## V5W4Cr in P4/mmm, No. 123, (101) surface plane, film thickness 11.8 Å
optPBE-vdW results
remark: doubtful: it includes the strain energy of another functional's geometry
surface energy σ: 3.34 J m⁻²

## Pt2Al3 in P-3m1, No. 164
optB88-vdW results
DOS within ~0.4 eV of EF: 0.185 states/eV per atom

## NiAs-type NiTe
PBEsol results
volume per atom: 17.7 A^3/atom
experiment: volume 18.15 Å³/atom (diffraction)

## NaPd3Si2 in Imm2
r²SCAN results
DOS within ~0.4 eV of EF: 0.225 states/eV per atom

## Ru3GeSi2 in P4/mmm, No. 123
r²SCAN+rVV10 results
remark: doubtful: it includes the strain energy of another functional's geometry
formation energy from the elements: -0.50 eV per atom

## Mg2YPd3 in P4/mmm, neutral Y vacancy, 24-atom cell
r²SCAN+D3(BJ) results
DOS within ~0.4 eV of EF: 0.388 states/eV per atom

## AuNiBi in F-43m, neutral Au-on-Bi antisite, 24-atom cell, from the pure elements
HSE06 results
remark: doubtful: it includes the strain energy of another functional's geometry
energy of formation: 1.17 eV

## In4NP2As in Pmm2, No. 25
LDA results
DOS within ~0.4 eV of EF: 0.046 states/eV per atom

## Y3Ag3Al8 in C2/m, No. 12, substitutional germanium impurity at the aluminum site (5-fold site), 1 out of 16
PET-OMat-S (machine-learned potential) results
ΔE_sub: -0.02 eV

## RhPtSi in F-43m, No. 216, substitutional zinc impurity at the platinum site, 1 out of 8
HSE06 results
DOS within ~0.4 eV of EF: 0.208 states/eV per atom

## Rh2O3(II)-type Fe2O3 in Pbcn, No. 60, substitutional cobalt impurity at the iron site, 1 out of 16
r²SCAN results
theoretical largest gap near EF: 0.324 eV
theoretical energy separation between the highest filled and lowest empty states: 0.324 eV
experiment: undoped Fe2O3 (phase not stated): band gap 2.2 eV (bulk)

## Y3Pt12Sn in P4/mmm, No. 123, neutral oxygen interstitial, pure-element reservoirs, 32-atom supercell
SevenNet-l3i5 (machine-learned potential) results
energy of formation: 0.32 eV

## C14 NbMn2, neutral niobium monovacancy, cell size N_atoms = 36
r²SCAN results
mean radial displacement of the defect's first coordination shell (positive outward): -0.042 Å
maximum atomic displacement in the host lattice: 0.319 Å

## AgCuIn2Bi2 in F222, No. 22, (110) surface plane, film thickness 9.7 Å
r²SCAN results
DOS within ~0.2 eV of EF: 0.436 states/eV per atom

## ScHfIrCu in F-43m, (110) surface, 6.8 Å film
r²SCAN results
theoretical energy band gap: 0.00 eV

## In4AlBP4As2 in P1, No. 1
PBEsol results
theoretical energy band gap: 0.43 eV

## Pt6ZnSb in Fm-3m, No. 225
r²SCAN results
a-axis length: 7.940 Å

## ordered MoS1.25Se0.5Te0.25, substitutional antimony impurity at the selenium site (site 2 of 2) in a sheet, 1 out of 8
HSEsol results
remark: doubtful
E_vac − E_VBM: 5.65 eV

## MgO, substitutional lead impurity at the magnesium site, 1 out of 27
HSE06 results
theoretical largest gap near EF: 3.936 eV
theoretical energy separation between the highest filled and lowest empty states: 3.936 eV
experiment: undoped MgO (cubic, Fm-3m): band gap 7.5 eV

## TaPt2SSe5 in P3m1, No. 156, neutral selenium monovacancy (site 5 of 5), cell size N_atoms = 36
mBEEF results
DOS within ~0.4 eV of EF: 0.289 states/eV per atom

## TiRu3O8 in P2/m, No. 10, neutral oxygen monovacancy (site 2 of 4), cell size N_atoms = 48
r²SCAN+D3(BJ)-ATM results
DOS within ~0.4 eV of EF: 0.538 states/eV per atom

## Ta4Mn6NiAu in P-3m1
AM05 results
theoretical energy band gap: 0.00 eV

## In6Ga2As4Sb3P in Fmm2
r²SCAN results
In3GaAs2Sb2–In3GaAs2P2 mixing energy (Pmm2 endmembers as reference): 3.998 meV per atom

## Ti5MnIr6 in P2/m, No. 10
PBEsol results
remark: not the ground state
longitudinal wave velocity of the polycrystalline aggregate: 5.133 km s⁻¹
polycrystalline transverse sound velocity: 2.638 km s⁻¹
Debye temperature from elastic constants: 361.8 K